Computed values

Within optB88-vdW, Ag2TeI4 [I4/m] is found to have a volume of 37.3 Å³ per atom.
Within LDA, VWSi2 [P-6m2] is found to have a volume of 13.5 Å³ per atom.
AlIrRuTi [F-43m] was studied in HSE06, where its volume equals 13.8 Å³ per atom.
Ta2V [I4/mmm] was studied in LDA, where its volume equals 15.7 Å³ per atom.
Within PET-MAD-S 1.6 (machine-learned potential), Ag3LiCs2F6 [C2] is found to have a volume of 17.7 Å³ per atom.
Within optB88-vdW, Ti3WCN [Amm2] is found to have a volume of 12.6 Å³ per atom.
Within r2SCAN, AlB2-type TiB2 [P6/mmm] (+1.2% biaxial strain in the (10-10) plane) is found to have a volume of 8.7 Å³ per atom. As measured, unstrained TiB2 (P6/mmm) has a volume of 8.59 Å³/atom (diffraction).
Within r2SCAN+rVV10, LiO2Cl [Cmcm] (at 2 GPa) is found to have a volume of 12.5 Å³ per atom. When LiO2Cl (P42/ncm) at ambient pressure is measured, the volume is 14.35 Å³/atom (293 K, diffraction).